DFT results

formula  symmetry  case  experiment  theory  result
Y5Ir2Ag2  Cmce  -  -  r²SCAN  states at the Fermi level 0.84 per eV per atom
BaO6PdSb  P312  -  -  r²SCAN  bulk modulus 94 GPa
C6H8N4O2  P21/c  -  -  r2SCAN+rVV10 shifted to the HSE06 gap  refractive index at 589 nm (at 18° from a) 0.64; refractive index at 589 nm (along b) 2.14; refractive index at 589 nm (at 20° from c) 3.75
Cl6CuNiRb2  I4/mmm  -  -  r2SCAN+U  hole mass (in the ab plane) 0.64 m_e
InOF  Fddd  -  volume = 12.48 Å³/atom (diffraction)  r²SCAN  volume 12.6 Å³/atom
Co4TiW  F-43m  -  -  r²SCAN  net magnetic moment 1.12 μB/atom
LuNi2Be3  P6/mmm  -  -  r²SCAN  volume 11.7 Å³/atom
HfTiAs2  P63mc  -  -  r²SCAN  permittivity at 633 nm (ε1) 0.27; permittivity at 633 nm (ε2) 17
As4Hf3Ni2Pd2  Pm  -  -  r²SCAN  mean Bader charge (Hf) 1.72 e; mean Bader charge (Ni) -0.22 e; mean Bader charge (Pd) -0.50 e; mean Bader charge (As) -0.93 e
I6InScSn  P312  -  -  r2SCAN+SOC  valence spin splitting 190 meV; valence spin splitting coefficient α 0.61 eV Å; conduction spin splitting 33 meV
LaPd4Sc  Cmcm  -  -  r²SCAN  interband ε2 (3 eV) 17; interband ε2 (5 eV) 7.8
Ga3GeNb12  Pmmm  -  -  r²SCAN  states at the Fermi level 1.57 per eV per atom
Br2CN2Sr2  C2/m  -  -  r²SCAN  field gradient Vzz (N) 1.39 ×10²¹ V/m²; field gradient's asymmetry (N) 0.20; quadrupole coupling size (N) 0.686 MHz; highest NQR line (N) 0.548 MHz; field gradient Vzz (Br) 1.88 ×10²¹ V/m²; field gradient's asymmetry (Br) 0.63
Cu5GeNi6  Immm  -  -  r²SCAN  interband ε2 (0.5 eV) 53; interband ε2 (0.75 eV) 38; interband ε2 (1 eV) 32; interband ε2 (1.25 eV) 32; interband ε2 (1.5 eV) 28; interband ε2 (2 eV) 18
CeN4Rb2U  P2/m  -  -  r²SCAN  bulk modulus 91 GPa
O5RhScSr2  Cmc21  -  -  r2SCAN shifted to the HSE06 gap  refractive index at 589 nm (along a) 2.35; refractive index at 589 nm (along b) 2.18; refractive index at 589 nm (along c) 2.10
C4RhY3  Immm  -  -  r²SCAN  mean Bader basin volume (Y) 13.8 Å³; mean Bader basin volume (Rh) 17.8 Å³; mean Bader basin volume (C) 13.1 Å³
AgBr2ILi2  Cmc21  -  -  r2SCAN+rVV10  hole mass (along c) 1.4 m_e; hole mass (along b) 20 m_e; hole mass (along a) 23 m_e
SrMg4Ga  Cmcm  -  -  r²SCAN  formation energy -0.17 eV/atom
AmCl6Fr2Na  Fm-3m  -  -  r2SCAN+rVV10  magnetisation 0.22 T
Ca3N6NpPu2  C2/m  -  -  r²SCAN  mean Bader charge (Ca) 1.45 e; mean Bader charge (Np) 2.12 e; mean Bader charge (Pu) 1.92 e; mean Bader charge (N) -1.72 e
IrLiSn4  I4/mcm  119Sn Mössbauer spectroscopy  -  r²SCAN  isomer shift against CaSnO3 or SnO2 (Sn) 2.13 mm/s; quadrupole splitting (Sn) 0.60 mm/s; field gradient Vzz (Sn) -6.41 ×10²¹ V/m²; field gradient's asymmetry (Sn) 0.90
N2Nd4Se3  C2/c  -  -  r²SCAN  electrons per atom (filled shells, Nd 5d) 1.7; band centre from the valence band top (filled shells, Nd 5d) -2.21 eV; electrons per atom (filled shells, N 2p) 4.0; band centre from the valence band top (filled shells, N 2p) -1.28 eV; electrons per atom (filled shells, Se 4p) 4.7; band centre from the valence band top (filled shells, Se 4p) -1.93 eV
BaLaO6RuZn  I-4  -  -  r²SCAN  mean electron effective mass 4.10 m_e
CrK2NpSe4  P2/m  -  -  r2SCAN+rVV10  volume 26.9 Å³/atom
Bi2BrO4Y  P4/mmm  -  -  r²SCAN  field gradient Vzz (Y) -2.01 ×10²¹ V/m²; field gradient's asymmetry (Y) 0.00; field gradient Vzz (Bi) -23.3 ×10²¹ V/m²; field gradient's asymmetry (Bi) 0.00; quadrupole coupling size (Bi) 238 MHz; highest NQR line (Bi) 39.7 MHz
GaLa3Se7Zn  P63  -  -  r2SCAN+rVV10  energy above hull 0.0 meV/atom; cohesive energy 4.79 eV/atom; density 5.90 g/cm³
CN2O2Pu2  P-3m1  -  -  r²SCAN  nearest neighbours (C–N) 1.23 Å; nearest neighbours (Pu–O) 2.33 Å
Fr2KZnF6  Fm-3m  -  -  r²SCAN  magnetisation 0.062 T; spin polarisation at Fermi level -100 %
Ca3Pd2Si4  C2/m  -  -  r²SCAN  mean Bader basin volume (Ca) 13.5 Å³; mean Bader basin volume (Pd) 23.3 Å³; mean Bader basin volume (Si) 22.8 Å³
Ga2In4Sr3  C2/m  -  -  r²SCAN  mean Bader basin volume (Sr) 21.4 Å³; mean Bader basin volume (In) 34.8 Å³; mean Bader basin volume (Ga) 27.8 Å³
AlCa2Cu  Amm2  -  -  r²SCAN  plasma frequency 4.73 eV; rms Fermi velocity 5.69 ×10⁵ m/s; resistivity times mean free path 13.4 ×10⁻¹⁶ Ω m²; lowest plasma frequency 2.96 eV; highest plasma frequency 6.16 eV; resistivity times mean free path along best axis 8.79 ×10⁻¹⁶ Ω m²